Computed values

crystal & symmetry & case & method & calculated VBM–CBM gap [eV] & experiment \\
\hline
GaInS$_2$ & - & 2D form & GGA-PBE & 1.97 & - \\
Cd$_4$HfO$_8$Sn & P2/m, no. 10 & - & GGA-PBEsol & 0.92 & - \\
InGaAl2O6 & R3 & +2.4% biaxial strain in the (0001) plane & WC & 2.51 & - \\
GeN$_4$SiZn$_2$ & Pc, no. 7 & -2% (001) biaxial strain & GGA-PBEsol & 2.89 & - \\
NbWTe4 & P-6m2 & - & DFT-LDA & 0.00 & - \\
O$_6$Pb$_2$TiZr & P4/mmm, no. 123 & - & PBE+U & 2.20 & - \\
LaO$_3$Y & P$\bar{3}$m1, no. 164 & - & PBE0@PBE & 6.48 & - \\
B$_6$Cr$_2$La & Immm, no. 71 & lattice fixed to that of ThCr$_2$B$_6$ & GGA-PBEsol & 0.00 & - \\
Hf$_5$Sr & P2/m, no. 10 & +1.5% uniaxial strain parallel to [010] & DFT-LDA & 0.00 & - \\
HfSi$_2$Zr & Pmmn, no. 59 & - & PW91 & 0.00 & - \\
B$_2$Br$_8$Mg & P$\bar{3}$m1, no. 164 & at 4 gigapascals & HSE06@PBE & 2.63 & - \\
BiLaO$_6$ScTi & Pm, no. 6 & at 4 gigapascals & GGA-PBEsol & 0.00 & - \\
TaW3S4Se4 & P3m1 & -0.5% uniaxial strain along [1-100] & r²SCAN & 0.00 & - \\
CdMg$_2$S$_4$Zn & P4mm, no. 99 & - & HSE06@PBE & 1.47 & - \\
CoFeNi$_5$Pd & P4/mmm, no. 123 & - & AM05 & 0.00 & - \\
Si & I$\bar{4}$3m, no. 217 & - & PBE0@PBE & 2.50 & Si (phase not stated): band gap 1.17 eV (minimum gap) \\
K2NiO2 & I4/mmm & - & PW91 & 0.83 & - \\
cubic LaAlO3 & Pm-3m & +3% uniaxial strain along [110], other dimensions held & GW (G0W0@PBE) & 4.43 & unstrained LaAlO3 (R-3c): band gap 5.6 eV (single crystal, optical measurement) \\
HfO$_4$Ti & P$\bar{4}$m2, no. 115 & - & HSE & 3.88 & HfO4Ti (orthorhombic, Pbcn): optical gap 3.42 eV (nanostructure, nanocrystalline sputtered film, allowed indirect transition, optical transmission) \\
WC-type NNb & - & - & PBE+SOC & 0.00 & NNb (Fm-3m): band gap 0 eV (a metal, no gap) \\
MgO$_3$Sn$_2$ & P4/nmm, no. 129 & - & PBE0@PBE & 2.43 & - \\
As$_2$Ba$_2$Mn$_3$O$_2$ & I$\bar{4}$m2, no. 119 & -2% uniaxial strain parallel to [110] & HSE & 0.00 & - \\
RbS$_2$Y & R$\bar{3}$m, no. 166 & +1% (11$\bar{2}$0) biaxial strain & GW (G0W0@PBE) & 3.85 & RbS2Y (R-3m): band gap 4.04 eV (doped, band edge in photoluminescence excitation) \\
Au2InGaO4 & C2/m & -3% uniaxial strain along [001] & GGA-PBEsol & 0.00 & - \\
monoclinic HfO2 & P21/c & - & HSEsol & 5.54 & band gap 6.0 eV (monoclinic, approximate) \\
BaF$_6$Sn & R$\bar{3}$, no. 148 & - & HSE06@PBE & 7.94 & - \\
Ba$_3$N$_4$O$_9$Si$_6$ & P3, no. 143 & +1.5% (0001) biaxial strain & GGA-PBEsol & 4.31 & - \\
pyrite-type CdSe$_2$ & Pa$\bar{3}$, no. 205 & - & HSE06@PBE & 1.54 & - \\
Al$_4$MgO$_8$Zn & F$\bar{4}$3m, no. 216 & +1.5% (111) biaxial strain & HSE06@PBE & 6.05 & - \\
BiBr & C2/m, no. 12 & lattice fixed to that of BiI & r2SCAN0 & 1.91 & - \\
ZnB2I8 & P-3m1 & - & HSE06@PBE & 1.07 & - \\
orthorhombic HNaO & - & - & GW (G0W0@PBE) & 5.88 & - \\